Calculated properties

Q: What does LDA+SOC give for HfSnS4 [P3m1, trigonal]?
A: The theoretical electronic band gap is 0.94 eV.

Task: estimate the DFT (PBEsol) result for CoCu [P63/mmc, hexagonal] (uniaxial [1-100] strain of +1.6%, laterally clamped).
Answer: total magnetic moment per atom 0.77 Bohr magnetons per atom

Q: What does DFT-LDA give for Ge2Si5C5 [P3m1, trigonal] (remark: doubtful: it includes the strain energy of another functional's geometry)?
A: The formation enthalpy is 0.53 eV/atom.

Q: What does PBE+D3(BJ) give for Al2PAs [P3m1]?
A: The theoretical smallest valence-to-conduction band gap at the same k-point is 1.978 eV.

Q: What does PBE+D3(BJ) give for GeS2 [P42/nmc]?
A: The crystallographic density Dx is 3.461 g/cm^3, the average nearest-neighbor distance ⟨dNN⟩ is 2.253 Å, the unit cell dimension a is 3.488 Å, the length of lattice vector c is 10.79 Å and the minimum distance from Ge to any other atom is 2.253 Å.
As measured, it has a = 3.469, c = 10.975 Å (powder, Rietveld refinement). As measured, GeS2 (orthorhombic, Fdd2) has a density of 3.01 g/cm³.

Task: estimate the revPBE result for Hf2PbSiO8 [I-4m2, tetragonal].
Answer: theoretical smallest valence-to-conduction band gap at the same k-point 1.653 eV

Q: What does TPSS give for TaMo [I41/amd, tetragonal]?
A: The average DOS within approximately ±0.4 eV of the Fermi level is 0.829 states/eV per atom.

Q: What does r2SCAN meta-GGA give for Mg2ZnO3 [P-3m1, trigonal]?
A: The theoretical electronic band gap is 3.89 eV.

Task: estimate the DFT (PBE) result for HfZrGe2O8 [I-4, tetragonal].
Answer: theoretical smallest valence-to-conduction band gap at the same k-point 4.163 eV

Q: What does SevenNet-0 (machine-learned potential) give for Gd2TiN3 [Immm] (-1% biaxial strain in the (100) plane)?
A: The E(ε) − E(0) is 2.712 meV/atom and the mean biaxial stress (tension positive) is -3.300 GPa.

Q: What does GW (G0W0@PBE) give for ordered Hf0.5Ti0.5O2 [I-4m2, tetragonal]?
A: The theoretical smallest valence-to-conduction band gap at the same k-point is 4.300 eV.

Q: What does AM05 give for WC-type NbN [P-6m2]?
A: The formation enthalpy is -1.47 eV/atom.
In the lab, NbN (phase not stated) shows a formation enthalpy of -237.42 kJ/mol (298 K).

Q: What does PET-OMat-S (machine-learned potential) give for MnRhNiPb [F-43m]?
A: The elastic stiffness constant C11 is 102.2 GPa, the elastic stiffness constant C12 is 142.0 GPa and the elastic stiffness constant C44 is 49.19 GPa.

Q: What does r2SCAN meta-GGA give for Y3InN4 [R-3m, rhombohedral] ([0001] axis strained uniaxially by -0.8%)?
A: The theoretical electronic band gap is 1.34 eV.

Q: What does DFT-LDA give for MnFe4Co3 [Pm, monoclinic] ([001] axis strained uniaxially by -1.5%)?
A: The theoretical electronic band gap is 0.00 eV.

Q: What does SevenNet-l3i5 (machine-learned potential) give for CoPtPdNi [Cmmm, orthorhombic]?
A: The V/N is 13.5 Å³ per atom.

Q: What does DFT (PBE) give for Y2Sc4InN7 [R3m, rhombohedral]?
A: The electron band mass is 0.32 m₀.

Q: What does DFT (PBEsol) give for a nanosheet of NbWS4 (biaxial strain ε∥ = +2.4%)?
A: The frequency of the lowest Γ-point optical mode (negative values denote imaginary frequencies) is 128.2 1/cm.

Task: estimate the DFT (PBEsol) result for ZrGeO4 (zirconium germanate) [I-4m2, tetragonal] (remark: without LO-TO splitting).
Answer: highest phonon wavenumber at q = 0 (without LO–TO splitting) 715 1/cm
As measured, ZrGeO4 (I41/a) has a highest zone-centre phonon of 802 cm⁻¹ (powder, Raman spectroscopy).

Q: What does DFT (PBE) give for AgAl3 [R-3m, rhombohedral]?
A: The V/N is 16.8 Å³ per atom.

Task: estimate the PBE+D3(BJ) result for epsilon-indium monoselenide [P-6m2, hexagonal] (remark: without LO-TO splitting).
Answer: highest phonon wavenumber at q = 0 (without LO–TO splitting) 223 1/cm
As measured, InSe (P-6m2) has a highest zone-centre phonon of 226 cm⁻¹ (Raman scattering).

Q: What does r2SCAN meta-GGA give for HfWO5 [Pm, monoclinic] (remark: doubtful: it includes the strain energy of another functional's geometry)?
A: The formation enthalpy is -2.84 eV/atom.

Q: What does DFT (PBE) give for LuSiGeNbO8 [I-4m2]?
A: The directionally averaged hole effective mass (harmonic mean) is 4.610 m₀.

Q: What does optB88-vdW give for InGa3SeS3 [P3m1, trigonal] ([0001] axis strained uniaxially by -3%)?
A: The E(ε) − E(0) is 3.085 meV/atom and the σ_uniaxial (tensile > 0) is -1.420 GPa.